First-principles data

Ni3Sb (No. 59), a < b setting by r²SCAN => lattice parameter a 4.2447 Å, length of lattice vector b 5.2729 Å, unit-cell parameter c 4.479 Å; vs experiment: a = 4.301, b = 5.35, c = 4.526 Å (diffraction, on the paper's own axes)
Mg/V co-substituted wurtzite AlN with cation-site fractions of 16.7% Mg and 8.33% V, zero stress, one Al36Mg8V4N48 special quasirandom structure (SQS) by LDA (remark: not checked against measurements) => lattice parameter a 3.137 Å, c lattice parameter 4.969 Å
ZrO2 (Pca2₁) doped with Ge at 6.25% of the cation sublattice, (111) film, in-plane biaxial strain +1%, a single quasi-random Zr30Ge2O64 configuration by LDA (remark: not checked against measurements) => lattice parameter a 5.259 Å, unit-cell dimension along the b axis 5.006 Å, c lattice parameter 5.025 Å
polar orthorhombic (Pca21) HfO2 with Ti on 6.25% of the cation sites, (111) film at -3% biaxial strain, one quasi-random Hf30Ti2O64 cell by LDA (remark: not checked against measurements) => lattice parameter a 5.103 Å, unit-cell dimension along the b axis 4.905 Å, c lattice parameter 4.932 Å
layered hexagonal (held flat) GaN with Lu on 8.33% of the cation sites, clamped to the wurtzite phase's (0001) plane at 0% biaxial strain, one quasi-random Ga44Lu4N48 cell by r²SCAN (remark: not checked against measurements) => lattice parameter a 3.228 Å, c lattice parameter 5.144 Å
Zr-doped wurtzite AlN with Zr on 6.25% of cation sites and charge-compensating vacancies on 2.08% of cation sites, (0001) film, in-plane biaxial strain +2%, a single quasi-random Al44Zr3N48 configuration by r2SCAN+rVV10 (remark: not checked against measurements) => lattice parameter a 3.212 Å, c lattice parameter 4.883 Å
Er-doped rocksalt AlN with 8.33% of the cation sites substituted, zero stress, one Al44Er4N48 special quasirandom structure (SQS) by LDA (remark: not checked against measurements) => lattice parameter a 4.100 Å
Zn/Ti co-substituted GaN in the layered hexagonal phase, kept flat, with cation-site fractions of 12.5% and 12.5%, respectively, zero stress, one Ga36Zn6Ti6N48 special quasirandom structure (SQS) by GGA-PBEsol (remark: not checked against measurements) => lattice parameter a 3.333 Å, c lattice parameter 4.663 Å
BaMg2Sn2 (No. 129) by r²SCAN => lattice parameter a 4.922 Å, unit-cell parameter c 24.282 Å
AlB2-type ScB2 (No. 191) by RPBE => lattice parameter a 3.1622 Å, unit-cell parameter c 3.5526 Å; vs experiment: a = 3.148 Å (AlB2 type, X-ray powder diffraction)
In-doped layered hexagonal Al0.67Sc0.33N (8.33% of cation sites, layers held flat), zero stress, one Al28Sc16In4N48 special quasirandom structure (SQS) by GGA-PBEsol (remark: not checked against measurements) => lattice parameter a 3.471 Å, c lattice parameter 4.333 Å
yttrium-doped wurtzite GaN (33.3% of cation sites), (0001) film, in-plane biaxial strain +3%, a single quasi-random Ga32Y16N48 configuration by LDA (remark: not checked against measurements) => lattice parameter a 3.468 Å, c lattice parameter 5.073 Å
polar orthorhombic (Pca21) Hf0.5Zr0.5O2 with Ge on 6.25% of the cation sites, (111) film at -2% biaxial strain, one quasi-random Hf15Zr15Ge2O64 cell by r2SCAN+rVV10 (remark: not checked against measurements) => lattice parameter a 5.239 Å, unit-cell dimension along the b axis 4.980 Å, c lattice parameter 5.018 Å
Heusler MgNi2In by RPBE => lattice parameter a 6.2607 Å; vs experiment: a = 6.167 Å (Cu2MnAl type)
In-doped rocksalt Ga0.75Sc0.25N with 12.5% of the cation sites substituted, zero stress, one Ga30Sc12In6N48 special quasirandom structure (SQS) by GGA-PBEsol (remark: not checked against measurements) => lattice parameter a 4.352 Å
polar orthorhombic (Pca21) Hf0.5Zr0.5O2 with Gd on 6.25% of the cation sites and compensating vacancies on 1.56% of the O sites, (111) film at 0% biaxial strain, one quasi-random Hf15Zr15Gd2O63 cell by r²SCAN (remark: not checked against measurements) => lattice parameter a 5.278 Å, unit-cell dimension along the b axis 5.074 Å, c lattice parameter 5.116 Å
Sc-doped polar orthorhombic ZrO2 (Pca2₁) with Sc on 6.25% of cation sites and charge-compensating vacancies on 1.56% of O sites, (111) film, in-plane biaxial strain -1%, a single quasi-random Zr30Sc2O63 configuration by GGA-PBEsol (remark: not checked against measurements) => lattice parameter a 5.221 Å, unit-cell dimension along the b axis 5.027 Å, c lattice parameter 5.074 Å
Ruddlesden-Popper Sr4Hf3O10, stress-free, space group P21/c, the ideal Ruddlesden-Popper cell's axes a ≤ b by r2SCAN+rVV10 (remark: the Ruddlesden-Popper cell can't hold tilts that may lower it) => lattice parameter a 4.079 Å, length of lattice vector b 4.079 Å, unit cell parameter c 28.987 Å, V_cell/Z 241.19 Å3
In-doped layered hexagonal AlN (33.3% of cation sites, layers held flat), 0% biaxial strain relative to the wurtzite phase's (0001) plane, one Al32In16N48 SQS cell by LDA (remark: not checked against measurements) => lattice parameter a 3.219 Å, c lattice parameter 4.866 Å
polar orthorhombic (Pca21) HfO2 with Gd on 6.25% of the cation sites and compensating vacancies on 1.56% of the O sites, stress-free, one quasi-random Hf30Gd2O63 cell by r2SCAN+rVV10 (remark: not checked against measurements) => lattice parameter a 5.251 Å, unit-cell dimension along the b axis 5.036 Å, c lattice parameter 5.076 Å
wurtzite AlN with In on 50% of the cation sites, stress-free, one quasi-random Al24In24N48 cell by r2SCAN+rVV10 (remark: not checked against measurements) => lattice parameter a 3.315 Å, c lattice parameter 5.339 Å
LaRhZn (Pnma), axes b < a < c by r²SCAN => lattice parameter a 7.459 Å, length of lattice vector b 4.025 Å, unit-cell parameter c 16.471 Å; vs experiment: a = 7.385, b = 4.065, c = 16.565 Å (single crystal, single-crystal X-ray diffraction, on the paper's own axes)
180° domain boundary on (10-10) in wurtzite Al0.083Ga0.917N, inversion domain boundary of zigzag IDB* type, one randomly generated alloy arrangement with 216 sites by r2SCAN+rVV10 => a-axis lattice constant of the single-domain state 3.170 Å, cell length c (monodomain) 5.160 Å
Ca-doped polar orthorhombic Hf0.5Zr0.5O2 (Pca2₁) with Ca on 6.25% of cation sites and charge-compensating vacancies on 3.12% of O sites, (001) film, in-plane biaxial strain -2%, a single quasi-random Hf15Zr15Ca2O62 configuration by r2SCAN+rVV10 (remark: not checked against measurements) => lattice parameter a 5.152 Å, unit-cell dimension along the b axis 4.944 Å, c lattice parameter 5.175 Å